Simulation summary

| Formula | Symmetry | System | Functional | Remark | Result | experiment |
|---|---|---|---|---|---|---|
| YNiSi2 | Cmcm | wavelength: 633, thickness: 10 | PBEsol | - | chroma C* 4; share of sunlight that a flat surface absorbs 45 %; share of daylight that a film 10 nm thick passes 26 %; width of the hyperbolic range of photon energy 0.00 eV | - |
| BiCuHgSe$_{3}$ | Pc | - | r²SCAN+rVV10 | - | net magnetic moment 0.0 μB per atom | - |
| Hg$_{2}$Pd | P4/mmm | - | r²SCAN | - | resistivity at 300 K 17 μΩ cm | - |
| LiPS$_{4}$Zn | I$\bar{4}$ | - | r²SCAN | - | volume 21 Å³ per atom | volume 20.96 Å³/atom (diffraction) |
| LuI2Br | P-1 | - | r²SCAN+rVV10 | - | density-of-states mass of the electrons 3.25 mₑ; electron mass in the lightest direction 0.78 mₑ; electron mass in the heaviest direction 10.16 mₑ; electrons' distance to the next band at their edge 0.37 eV; density-of-states mass of the holes 2.85 mₑ; hole mass in the lightest direction 1.20 mₑ | - |
| BeGeK$_{2}$S$_{4}$ | I$\bar{4}$2m | - | G0W0 from r²SCAN | - | least direct gap by G0W0 from r2SCAN 4.93 eV; excess of the least direct gap over the band gap by G0W0 from r2SCAN 0.34 eV | - |
| BeGeN$_{2}$ | Pmc2$_{1}$ | - | r²SCAN | - | density 4.96 g/cm³; energy above competing phases -162 meV/atom; cohesive energy 5.08 eV/atom | - |
| Zr3CdN | Pm-3m | - | r²SCAN+rVV10 | - | formation energy -0.9 eV per atom | - |
| HNiSiTi | P$\bar{6}$m2 | - | PBEsol | - | formation energy -0.6 eV per atom | - |
| AlCa$_{2}$O$_{6}$V | C2/m | - | r²SCAN | without LO-TO splitting | highest zone-center phonon frequency 840 cm⁻¹ | - |
| Na$_{3}$O$_{8}$RbS$_{2}$ | P$\bar{3}$m1 | - | r²SCAN+rVV10 | - | net magnetic moment 0.0 μB per atom | - |
| LiMg3InAl | P4mm | - | r²SCAN | - | density 2.98 g/cm³; energy above competing phases 74 meV/atom; cohesive energy 2.19 eV/atom; states at Fermi level 0.34 per eV per atom | - |
| 3R-Cl$_{2}$Zr | - | - | r²SCAN+rVV10 | - | volume 21 Å³ per atom | volume 21.33 Å³/atom (diffraction) |
| AgBaFTe | P4/nmm | - | r²SCAN+rVV10 | - | computed Kane energy of the transition across the least direct gap 3.17 eV | - |
| N$_{8}$Nb$_{2}$Zn$_{7}$ | F$\bar{4}$3m | - | r²SCAN | - | net magnetic moment 0.0 μB per atom | - |
| BaHgS$_{2}$ | Pmc2$_{1}$ | - | r²SCAN, static, by perturbation theory | - | powder-averaged static d 13.01 pm/V; largest static d for like polarisations 21.30 pm/V | - |
| Cs2ZnOs(CN)6 | Fm-3m | - | r²SCAN+rVV10 | - | volume 18 Å³ per atom | - |
| KOH·H$_{2}$O | Cm | - | r²SCAN+rVV10 | - | formation energy -1.3 eV per atom | KOH(H2O) (phase not stated): formation enthalpy -179.6 kcal/mol (298 K) |
| LiPSr | P4/nmm | - | r²SCAN+rVV10 with independent particles and HSE06's gap | - | electronic permittivity by independent particles 7.20; spread of the onset of absorption between polarisations 0.53 eV; absorption coefficient at 589 nm 4.71 per μm | - |
| Ga2Al(AsO4)3 | C2 | - | HSE06 | - | computed band gap 6.0 eV | - |
| LiS$_{2}$Sb | P2$_{1}$/m | - | r²SCAN | - | volume 24 Å³ per atom | - |
| S$_{2}$ScY | P$\bar{6}$m2 | - | r²SCAN | - | density 4.20 g/cm³; energy above competing phases 22 meV/atom; states at Fermi level 0.31 per eV per atom | - |
| Cd$_{3}$Se$_{5}$Sn | P1 | - | r²SCAN+rVV10 | - | formation energy -0.6 eV per atom | - |
| OsP$_{4}$Si$_{4}$ | P1 | - | r²SCAN, of the electrons alone, at long wavelengths | - | refractive index 3.630; birefringence 0.105 | - |
| Cs2KBiF6 | Fm-3m | - | r²SCAN+rVV10 | - | computed least direct gap 5.59 eV | - |
| PtW | P4/mmm | - | r²SCAN | - | volume 15 Å³ per atom | - |
| CaLi$_{2}$Te$_{2}$ | P$\bar{3}$m1 | - | r²SCAN with independent particles and HSE06's gap, where absorption reaches 1 per μm | by direct transitions alone, 0.76 eV above the indirect gap | photon energy at which absorption reaches 1 per μm 3.95 eV | - |
| GePt$_{2}$ | I4/mmm | wavelength: 800, thickness: 10 | PBEsol, for the best-conducting or the mean polarisation | above a zero of ε1 at 3.22 eV that is too damped to count | energy of the lowest plasmon for the best-conducting or the mean polarisation 19.58 eV | - |
| TlGaS2 | C2/c | - | HSE06 | - | volume 27 Å³ per atom | - |
| PdSSe | P2$_{1}$ | - | r²SCAN+rVV10 | - | density 5.85 g/cm³; energy above competing phases 17 meV/atom; cohesive energy 3.72 eV/atom | - |
| BaNb2O6 | P-3 | - | PBEsol, Reuss's bound at 300 K | - | Reuss bulk modulus at 300 K by PBEsol 76.7 GPa | - |
| CeCl2F6 | C2 | - | r²SCAN+rVV10 | - | volume 16 Å³ per atom | - |